{"formula": "SrCuO2", "sg": "Cmcm", "xc": "r2SCAN+U", "theoretical direct gap E_g^dir [eV]": 1.83, "theoretical energy gap including spin-orbit interaction [eV]": 1.81, "experiment": "optical gap = 1.42 eV (roughly, for light polarised along the Cu–O chains, at 300 K, by optical absorption and photoreflectance, on a single crystal), band gap = 1.42 eV (single crystal, 300 K, polarized absorption)"}